Simulation summary

| Crystal | Symmetry | Case | Theory | Remark | Result | experiment |
|---|---|---|---|---|---|---|
| BeSnO3 | Cmcm | - | r²SCAN | - | cell volume per atom 10.7 Å^3/atom | - |
| Mg₃K₂Te₄ | No. 21 | - | r²SCAN+rVV10 | - | compression modulus 21 GPa | - |
| Nb₃AlO₆ | No. 182 | - | r²SCANh | without LO-TO splitting | highest Γ-point phonon frequency 759 1/cm | - |
| BaSiO3 | P212121 | - | r²SCAN | - | net magnetization 0.00 μB/atom | - |
| NiCaO₃(131) slab | No. 63 | treated as non-magnetic | r²SCAN | - | surface energy 1.35 J/m^2 | - |
| NiGeS | No. 31 | - | HSE | - | calculated band gap 0.00 eV | - |
| CdCN2 | P63/mmc | wavelength: 589 | HSE06 with independent particles, at long wavelengths | - | n(0) (HSE06, IPA) 1.99; Δn(ω→0) (IPA on HSE06 bands) 0.652 | - |
| AlPtTa | No. 62 | treated as non-magnetic | HSE | - | cell volume per atom 15.7 Å^3/atom | - |
| Sn₂Ta | No. 180 | - | r²SCAN | - | cell volume per atom 20.6 Å^3/atom | Sn2Ta (Fddd): volume = 22.04 Å³/atom (diffraction) |
| Hf₅Se₈ | No. 12 | - | Meep, on r²SCAN+rVV10 | - | dense L/S contrast of the mask 98.9 %; mask's best-focus shift between two pitches 6.8 nm | - |
| AlScO₃ | No. 62 | temperature: 300 | Boltzmann equation in PET-MAD, on a structure that the potential relaxed and DFT didn't | - | mean lattice thermal conductivity κ_L at room temperature (BTE, machine learning potential) 11.88 W/m·K; κ_L along the highest-κ_L direction (BTE, MLIP, 300 K) 13.05 W/m·K; smallest principal value of the MLIP-based BTE lattice thermal conductivity tensor at room temperature 11.11 W/m·K; ratio of κ_L along the most conductive direction to that along the least conductive at room temperature (Boltzmann transport, ML interatomic potential) 1.17; isotopically pure mean κ_L at room temperature (MLIP, BTE) 11.89 W/m·K; average phonon linewidth as a percentage of frequency at room temperature from a BTE calculation with a machine learning potential (MLP) 1.16 % | - |
| GaMnLu | No. 62 | - | r²SCAN | - | calculated band gap 0.00 eV | - |
| MgSb₂ | No. 98 | - | HSE | - | calculated band gap 1.31 eV | - |
| Ag2CdSiTe2Se2 | C2 | - | r²SCAN+rVV10 | - | maximum acousto-optical figure of merit n⁶p²/(ρv³) for longitudinal sound waves 30.82 10⁻¹⁵ s³/kg; maximum n⁷p²/(ρv) for Brillouin scattering 724.7 10⁻⁹ m² s/kg; pressure coefficient of the mean refractive index 0.98 10⁻³ per GPa; maximum stress-optic coefficient 75.3 per TPa | - |
| Ba₃SiTe₄Br₂ | No. 36 | temperature: 300 | HSE | - | lattice thermal conductivity along the most conductive direction at room temperature from the Boltzmann transport equation with HSE06 0.87 W/m·K; average isotopically pure lattice thermal conductivity at room temperature (BTE, HSE06) 0.66 W/m·K; four-phonon scattering fraction for heat-carrying phonons at room temperature (BTE, HSE06) 8.5 %; mean free path above which phonons carry half of the heat at room temperature (Boltzmann transport, HSE06) 24.9 nm; κ_ph(300 K) along a from HSE06 Boltzmann transport calculations 0.53 W/m·K; b-axis lattice thermal conductivity at room temperature (HSE06, phonon BTE) 0.56 W/m·K | - |
| SnLi₂Cs₂O₄ | No. 2 | - | HSE | - | formation energy from the elements -1.67 eV atom⁻¹ | - |
| Cu₄Ge₃O₈ | No. 166 | - | r²SCAN | - | cell volume per atom 10.9 Å^3/atom | - |
| SbPS₄ | No. 5 | - | r²SCAN+rVV10 | - | calculated density 3.22 g/cm³; E_hull (compound itself excluded from the hull) 67 meV/atom; cohesive energy E_c 3.36 eV atom⁻¹ | - |
| ScAu₂LuS₄(111) slab | No. 26 | - | r²SCAN | - | surface energy 0.62 J/m^2 | - |
| Ge₂Mo₂N₅ | No. 160 | - | r²SCAN | - | calculated density 6.72 g/cm³; E_hull (compound itself excluded from the hull) 57 meV/atom; cohesive energy E_c 5.09 eV atom⁻¹; density of states at the Fermi level 0.12 per eV per atom | - |
| Ni₉Mg₂Ge₇ | No. 164 | - | r²SCAN | - | electrical resistivity of a square nanowire 8 nm wide at room temperature (r2SCAN) 16.3 uOhm cm | - |
| Y2Zr3Rh2 | C2/c | (100) surface | r²SCAN | - | WF 2.56 eV | - |
| Sn₂ZrO₆ | No. 65 | - | r²SCAN | - | shear elastic modulus 98 GPa; Young's modulus (Y) 253 GPa | - |
| Mn₅CoO₄ | No. 99 | - | r²SCAN | - | shear elastic modulus 51 GPa; Young's modulus (Y) 134 GPa | - |
| YTc2 | Pnma | - | r²SCAN | - | net magnetization 0.00 μB/atom | - |
| PdRh3Mo2O12 | Cmm2 | - | r²SCAN+U | - | maximum on-site magnetic moment 0.65 μB; μ_0M 0.06 T; magnitude of the spin polarisation P at the Fermi energy 81 %; magnetic energy difference ΔE = E_other − E_FM (lowest-energy other order) -21 meV per magnetic atom | - |
| Nb₂InO₆ | No. 136 | - | r²SCAN | - | cell volume per atom 12.1 Å^3/atom | - |
| ScNdTe₆ | No. 6 | - | r²SCAN+rVV10 | 4f moments left out | net magnetization 0.00 μB/atom | - |
| BiCoZr | No. 216 | - | r²SCAN | - | net magnetization 0.00 μB/atom | - |
| Ba2AuBi | Fm-3m | carriers: holes | full matrix elements in PBEsol, on HSE06's bands | - | μ_h from full matrix elements 320 cm² V⁻¹ s⁻¹ | - |
| V₃ZnMgPb₂KO₁₂ | No. 73 | - | r²SCAN+U | - | cell volume per atom 13.3 Å^3/atom | - |
| Ga₁₂Sc₇La₁₂SbO₄₈ | No. 148 | - | r²SCAN | - | cell volume per atom 13.4 Å^3/atom | - |